DFT results

1. BiTaO4 in Pnna: r2SCAN0 calculated band-gap energy 5.61 eV; vs lab value: BiTaO4 (P-1): band gap = 3.06 eV (powder, UV-vis diffuse reflectance)
2. tetragonal Ga<sub>2</sub>SiS in I-42d: the study of doping limits (r2SCAN, against HSE06's band edges) n-type doping limit below the conduction band minimum 0.57 eV, E<sub>F</sub> − E<sub>V</sub> at the p-type doping limit 0.46 eV, max(n-type doping limit below CBM, p-type doping limit above VBM) 0.57 eV
3. monoclinic NdMoBO<sub>6</sub> in P2<sub>1</sub>/c: r²SCAN shear modulus μ 40 GPa, modulus of elasticity in tension 103 GPa
4. trigonal InAsTe<sub>3</sub> in P3m1: r2SCAN+rVV10 net spin moment 0.00 μ_B/atom